Computed values

Crystal; Symmetry; System; Functional; Result; expt.
Al1 Pd5; Pmmn; -; PET-OMAD-S (machine-learned potential); "arithmetic mean of the Voigt and Reuss shear moduli 47.33 GPa; Young's modulus (Voigt–Reuss–Hill average) 130.7 GPa; Poisson's ratio from the Hill-averaged bulk and shear moduli 0.380; longitudinal wave speed cL in a polycrystal 4.762 km s⁻¹; transverse sound velocity vt of the polycrystalline aggregate 2.093 km s⁻¹; θD from elastic constants 289.7 K"; -
C15 ScCo₂; -; -; PBEsol; "elastic modulus C44 70.15 GPa; largest local spin magnetic moment μ_spin 0.842 Bohr magnetons; Poisson's ratio from the Hill-averaged bulk and shear moduli 0.227; longitudinal wave speed cL in a polycrystal 5.012 km s⁻¹; transverse sound velocity vt of the polycrystalline aggregate 2.979 km s⁻¹; θD from elastic constants 418.1 K"; Debye temperature = 457 K (MgCu2 type, calorimetric, extrapolated to 0 K)
Al2 In1 S8 Sr2 V1; P4̄2m; -; r2SCAN; formation enthalpy -1.54 eV per atom; -
Al5 Cu3; C2/m; under 8 GPa pressure; SevenNet-0 (machine-learned potential); volume per atom 13.3 Å^3/atom; -
BiSbO4; Cmmm; -; SCAN; volume per atom 14.2 Å^3/atom; BiSbO4 (C2/c): volume = 12.86 Å³/atom (293 K, diffraction)
Rb3SbF6; R3; -; HSE06; "cell parameter a 6.870 Å; cell length c 15.75 Å; density 3.809 g/cm³; mean NN distance 2.351 Å; minimum distance from F to its nearest neighbors 2.059 Å; distance from F to its farthest first-shell neighbor 2.319 Å"; -
O6 Ru1 Sr1 Te1; P312; under biaxial strain of -2.25% in the (0001) plane, other dimensions fixed; SCAN; calculated energy band gap 0.46 eV; -
Sr4Ga6O12S; I-43m; -; r2SCAN; formation enthalpy -2.43 eV per atom; -
As2 Li3 Y1; P3̄m1; -; GW (G0W0 from HSE06); calculated minimum direct band gap 2.043 eV; -
Ta1 Ti5; P6/mmm; -; MS0; DOS within ~0.2 eV of EF 1.027 states/eV per atom; -
Cu2GaBSe4; Ama2; -; PET-MAD-S 1.6 (machine-learned potential); volume per atom 19.4 Å^3/atom; -
iron(II) niobate (FeNb₂O₆); P4₂/mnm; -; PBEsol; total magnetic moment per atom 0.44 μ_B/atom; -